| crystal | space group | case | method | remark | result | experimental value |
|---|---|---|---|---|---|---|
| tetragonal Ag1 Co1 Zn2 | P4/mmm, tetragonal | biaxially strained by -0.5% in the (001) plane | WC | - | average Fermi velocity 4.614 10⁵ m/s | - |
| CsCl-type TiCu | - | initial structure: CsCl type | DFT-PBEsol | - | average Fermi velocity 2.636 10⁵ m/s; maximum atom-resolved spin moment 0.450 μ_B | - |
| rhombohedral Cl1 K1 P1 Ti1 | R3m, rhombohedral | - | TPSS | - | average Fermi velocity 0.863 10⁵ m/s; maximum atom-resolved spin moment 0.769 μ_B | - |
| trigonal Au1 In2 Sn1 | P3m1, trigonal | constrained to the In2CuSn lattice | DFT-PBE | doubtful | average Fermi velocity 9.722 10⁵ m/s | - |
| L12 CuNi3 | - | at 2 gigapascals | DFT-PBEsol | - | average Fermi velocity 2.689 10⁵ m/s; maximum atom-resolved spin moment 0.484 μ_B | - |
| hexagonal Mn1 Te1 | P63/mmc, hexagonal | at 2 gigapascals | DFT (LDA) | - | average Fermi velocity 3.421 10⁵ m/s; maximum atom-resolved spin moment 4.011 μ_B | Mn1 Te1 (P63/mmc): ordered moment 4.62 μB (for Mn, at 2 K, by neutron diffraction, on a single crystal) |
| cubic In3 La1 | Pm-3m, cubic | - | PBE+D3 | doubtful | average Fermi velocity 6.042 10⁵ m/s | - |
| TlAuBi2 | P4/mmm | - | DFT (LDA) | doubtful | average Fermi velocity 7.522 10⁵ m/s | - |
| delta-TiH2 | Fm-3m | - | DFT-r2SCAN | - | average Fermi velocity 1.968 10⁵ m/s | - |
| trigonal Au1 Bi2 Ga1 | P3m1, trigonal | - | DFT-PBE | doubtful | average Fermi velocity 6.179 10⁵ m/s | - |
| cubic Hg3 Zn1 | Fm-3m, cubic | - | PBE+D4 | doubtful | average Fermi velocity 12.81 10⁵ m/s | - |
| orthorhombic C1 Ge1 Pb1 Sn1 | Pmm2, orthorhombic | at 4.5 gigapascals | MS2 | doubtful | average Fermi velocity 7.809 10⁵ m/s | - |
| orthorhombic Nb1 P2 Ta1 | Pmm2, orthorhombic | - | DFT-PBE | doubtful | average Fermi velocity 3.340 10⁵ m/s | - |
| cubic Hg1 Pd2 Sb1 | Fm-3m, cubic | - | DFT-PBEsol | doubtful | average Fermi velocity 7.775 10⁵ m/s | - |
| trigonal Au1 In1 Se2 | P3m1, trigonal | - | DFT-r2SCAN | doubtful | average Fermi velocity 3.961 10⁵ m/s | - |
| L12-ordered Au3Cu | - | - | WC | - | average Fermi velocity 8.235 10⁵ m/s | - |